Computed values

GaAl2NP2 (Imm2); PET-OMAD-S+D3(BJ) (machine-learned potential); volume: 16.3 Å³ per atom
Ac1 O6 Sc1 Te1 (#149); PBEsol; volume: 14.6 Å³ per atom
Cl5 Cs2 Ge1 I1 (#107); r2SCAN; volume: 33.3 Å³ per atom
Ir-Ni-Ag compound Ir2NiAg2 (#166); PET-OMat-S (machine-learned potential); volume: 15.0 Å³ per atom
silver calcium arsenide (Ag4CaAs2) (#166); r²SCAN+D3(BJ); volume: 19.3 Å³ per atom
Y2Ir2In (Immm), +3% biaxial strain in the (100) plane; MS-PBEl; volume: 22.1 Å³ per atom
Ag-Ir-Cu compound AgIr2Cu (#123); rev-vdW-DF2; volume: 14.5 Å³ per atom
zirconium arsenide (Zr2As) (#189); LAK; volume: 20.5 Å³ per atom
calcium oxide (CaO), (111) plane strained biaxially by +1.6%; N12; volume: 13.8 Å³ per atom [lab value: unstrained CaO (Fm-3m): volume = 13.95 Å³/atom (298 K, diffraction)]
Ca-Mg-La compound CaMg3La2 (#123); r2SCAN; volume: 31.6 Å³ per atom
C1 F2 Sc2 (#166); rVV10; volume: 13.3 Å³ per atom
ScAuZnAl (F-43m); r2SCAN; volume: 16.8 Å³ per atom